First-principles data

Crystal & Space group & Case & Method & Remark & Result & experiment \\
\hline
rubidium iron nickel fluoride Rb$_{3}$FeNi$_{2}$F$_{9}$ & P6$_{3}$/mmc, hexagonal & - & PBE+U & - & formation energy from the elements -2.70 eV per atom & - \\
orthorhombic perovskite rubidium niobate & - & - & PBEsol & - & frequency of the lowest Γ-point optical mode (negative values denote imaginary frequencies) 30.50 cm⁻¹; orientationally averaged electronic relative permittivity ε$_{r}$,∞ 5.383; long-wavelength index of refraction (isotropic average) 2.320 & - \\
Cu3TeS3Cl & R3m & -0.5% biaxial strain in the (11-20) plane & LDA & - & hole conductivity effective mass (directional harmonic mean) 0.847 mₑ & - \\
cobalt ferrite & Fd$\bar{3}$m, cubic & +1% biaxial strain in the (001) plane & LAK & doubtful & atomic volume 11.1 Å3/atom & - \\
YVN$_{2}$Br$_{2}$ & R3m, rhombohedral & at 0.5 GPa & PBE+D3(BJ) & - & atomic volume 17.7 Å3/atom & - \\
Cu & Fm-3m & +3% biaxial strain in the (110) plane & PBEsol & - & density of states within about 0.2 eV of the Fermi energy 0.317 states/eV per atom; mean Fermi velocity ⟨v$_{F}$⟩ 10.60 10⁵ m/s & - \\
nickel diarsenide & Pa$\bar{3}$, cubic & on the lattice of PtAs2 & PBE & - & mean distance to the closest neighbouring atom 2.521 Å; average distance from the Ni site to its 6 nearest neighbors 2.521 Å & - \\
WMoS4 & - & sheet, -1% biaxial strain in its plane & PET-OMAD-S (machine-learned potential) & - & energy difference ΔE with respect to the unstrained lattice 3.009 meV per atom; avg. in-plane σ$_{2D}$ (tension > 0) -1.715 N/m & - \\
tetragonal RuSnSr$_2$O$_6$ & I4/m & - & SevenNet-0 (machine-learned potential) & without LO-TO splitting & highest optical phonon frequency at Γ 707 cm⁻¹ & - \\
magnesium zinc oxide MgZnO$_{2}$ & P3m1, trigonal & -1% uniaxial strain along [0001] & PBE+D3(BJ) & - & energy difference ΔE with respect to the unstrained lattice 0.471 meV per atom; stress along the uniaxial loading direction (positive for tension) -1.026 GPa & - \\
Mg$_{5}$HgSTe$_{5}$ & Cm, monoclinic & - & GLLB-SC & doubtful & hole conductivity effective mass (directional harmonic mean) 1.911 mₑ & - \\
bismuth iron nickel oxide Bi$_{2}$FeNiO$_{6}$ & R3, rhombohedral & +1.5% uniaxial strain along [0001] & PBEsol & - & atomic volume 11.4 Å3/atom & - \\
intermetallic NbTa & Cmmm, orthorhombic & - & PBEsol & - & atomic volume 17.7 Å3/atom & - \\
In$_{2}$Al$_{3}$P$_{2}$As$_{3}$ & Cm, monoclinic & +2.4% uniaxial strain along [001] & PBE & - & lattice constant a 13.65 Å; lattice parameter b 4.090 Å; c-axis length 10.33 Å; density 3.982 g/cm^3; mean distance to the closest neighbouring atom 2.461 Å; d$_{min}$(Al–first shell) 2.371 Å & - \\
intermetallic YCr$_{5}$Fe$_{7}$ & Imm2, orthorhombic & - & PBE & - & lattice constant a 4.720 Å; lattice parameter b 8.267 Å; c-axis length 8.311 Å & - \\
intermetallic TiCo$_{2}$Mn & Fm$\bar{3}$m, cubic & - & PBEsol & doubtful & density of states within about 0.2 eV of the Fermi energy 0.474 states/eV per atom; spin polarisation of the electronic states near the Fermi level 43.17 % & - \\
strontium titanium oxide & R3m, rhombohedral & +1.5% biaxial strain in the (11-20) plane & PET-OMat-S+D3(BJ) (machine-learned potential) & - & energy difference ΔE with respect to the unstrained lattice 4.627 meV per atom; mean in-plane stress (negative in compression) 4.010 GPa & - \\
PbSi$_{3}$C$_{2}$Ge$_{2}$ & P3m1, trigonal & - & GFN1-xTB (tight binding) & - & atomic volume 17.3 Å3/atom & - \\
scandium indium nitride ScIn$_{3}$N$_{4}$ & Pm$\bar{3}$m, cubic & +2.4% uniaxial strain along [111] & PET-MAD-S 1.6 (machine-learned potential) & - & frequency of the lowest Γ-point optical mode (negative values denote imaginary frequencies) 125.7 cm⁻¹ & - \\
Li3PAs2Cl2 & Fmm2 & at 3 GPa & revPBE & doubtful & density of states within about 0.2 eV of the Fermi energy 0.162 states/eV per atom & - \\
cubic gallium antimonide & - & +0.8% uniaxial strain along [001] & PBE & - & atomic volume 30.4 Å3/atom & - \\
SnSi$_{5}$C$_{6}$ & P3m1, trigonal & -3% biaxial strain in the (0001) plane & PET-OMat-S (machine-learned potential) & - & energy difference ΔE with respect to the unstrained lattice 32.21 meV per atom; mean in-plane stress (negative in compression) -16.05 GPa & - \\
platinum & Im$\bar{3}$m, cubic & - & EAM (force field) & - & atomic volume 15.1 Å3/atom & Pt (Fm-3m): volume = 15.08 Å³/atom (diffraction) \\
α-GaPO4 & P3121 & -0.75% biaxial strain in the (0001) plane & PBE & doubtful: the differences between the cells may be largely numerical noise or rounding & hole conductivity effective mass (directional harmonic mean) 8.059 mₑ & - \\
CdZnSeTe & P3m1, trigonal & - & HSE06+D3(BJ) & - & calculated E$_{gap}$ 0.81 eV & - \\
rock-salt ScN & Fm-3m & +3% biaxial strain in the (001) plane, other dimensions held & TPSS & - & energy difference ΔE with respect to the unstrained lattice 28.04 meV per atom; mean in-plane stress (negative in compression) 12.83 GPa & - \\
Mo2SeTe3 & - & sheet & PBE & doubtful & VBM depth below vacuum 5.09 eV & - \\
zirconium tin sulfide ZrSnS$_{4}$ & - & 2D slab, -0.5% biaxial strain in its plane & PBEsol & - & E$_{vac}$ − E$_{CBM}$ 6.29 eV & - \\
intermetallic NbW$_{2}$Mo$_{2}$ & Fmmm, orthorhombic & +2% biaxial strain in the (100) plane, other dimensions held & PBEsol & - & mean distance to the closest neighbouring atom 2.746 Å; d$_{min}$(Nb–first shell) 2.776 Å; maximum first-shell Nb–neighbour separation r$_{max}$ 3.287 Å & - \\
TaRu6N7 & R-3 & - & r2SCAN & doubtful: it includes the strain energy of another functional's geometry & formation energy from the elements 0.33 eV per atom & - \\
scandium indium nitride ScInN$_{2}$ & P4/mmm, tetragonal & - & r2SCAN+rVV10 & - & formation energy from the elements -1.11 eV per atom & - \\
Al$_{4}$PAs$_{2}$Sb & R3m, rhombohedral & -0.5% uniaxial strain along [0001] & PBEsol & - & calculated E$_{gap}$ 0.35 eV & - \\